crystal, space group, case, functional, remark, maximum zone-center phonon frequency (no LO-TO splitting) [cm-1], observed
Cd2SSe, P4/mmm, -0.8% uniaxial strain along [001], PBEsol+SOC, without LO-TO splitting, 210, -
MoTe2, -, "sheet, +1% biaxial strain in its plane", DFT-LDA, without LO-TO splitting, 294, -
Cs2HgS, Fm-3m, -, GGA-PBEsol, without LO-TO splitting, 97, -
TaP, "P-6m2, no. 187", -, GGA-PBE, without LO-TO splitting, 358, "TaP (non-centrosymmetric body-centred tetragonal (NbAs type), I41md): highest zone-centre phonon 410.9 cm⁻¹ (single crystal, 300 K, polarized micro-Raman)"
layered perovskite Sr2TiO4, -, -1.5% biaxial strain in the (100) plane, rigid-ion Morse (force field), without LO-TO splitting, 726, "unstrained Sr2TiO4 (I4/mmm): highest zone-centre phonon 578 cm⁻¹ (powder, Raman)"
SnSeTe, -, "isolated sheet, +1.2% biaxial strain in its plane", GGA-PBEsol, without LO-TO splitting, 213, -
SnSi3, R3m, -, GGA-PBEsol, without LO-TO splitting, 465, -
Sc2GaN3, "Immm, no. 71", at 20 GPa, GGA-PBE, without LO-TO splitting, 643, -
Ag7In5, "Imm2, no. 44", -, PET-OMat-S (machine-learned potential), without LO-TO splitting, 160, -
LiMgAlF6, P-31c, -, SevenNet-0 (machine-learned potential), without LO-TO splitting, 630, -
Fe2CoNi, "Pmm2, no. 25", -, PET-OMat-S (machine-learned potential), without LO-TO splitting, 282, -
LiPO3, "R3m, no. 160", -, rev-vdW-DF2, without LO-TO splitting, 1239, -
2H-ScCuO2, -, -2.4% biaxial strain in the (10-10) plane, r²SCAN, without LO-TO splitting, 798, -
Na5LiS6, "Amm2, no. 38", -, PET-MAD-S 1.6 (machine-learned potential), without LO-TO splitting, 488, -
C15 SrAl2, -, -, PET-OMat-S (machine-learned potential), without LO-TO splitting, 271, -
Ba2Hf2SiCl5, "Immm, no. 71", -, PET-OMAD-S (machine-learned potential), without LO-TO splitting, 433, -
La2O3, "P-3m1, no. 164", -2.4% biaxial strain in the (10-10) plane, PET-MAD-S 1.6 (machine-learned potential), without LO-TO splitting, 458, "unstrained La2O3 (P-3m1): highest zone-centre phonon 408 cm⁻¹ (single crystal, Raman spectroscopy)"
Al2CTe, R3m, +4.5% shear strain between [1-100] and [0001], GGA-PBEsol, without LO-TO splitting, 684, -
BaPbSn2O6, "P4/mmm, no. 123", -, MACE-MPA-0 (machine-learned potential), without LO-TO splitting, 664, -
fluorite HfH2, Fm-3m, -, GGA-PBEsol, without LO-TO splitting, 1289, -
Ga3As2Sb, "I-4m2, no. 119", -, GGA-PBE, without LO-TO splitting, 243, -
ordered Hg0.5Zn0.5Se, "R3m, no. 160", +1% biaxial strain in the (0001) plane, GGA-PBEsol, without LO-TO splitting, 209, -
Cu3TeS3Cl, "R3m, no. 160", +1.6% biaxial strain in the (0001) plane, GGA-PBE, without LO-TO splitting, 321, "unstrained Cu3TeS3Cl (R3m): highest zone-centre phonon 359 cm⁻¹ (powder, Raman)"
ordered AlP0.2As0.8, "R3m, no. 160", -, PET-OMat-S (machine-learned potential), without LO-TO splitting, 430, -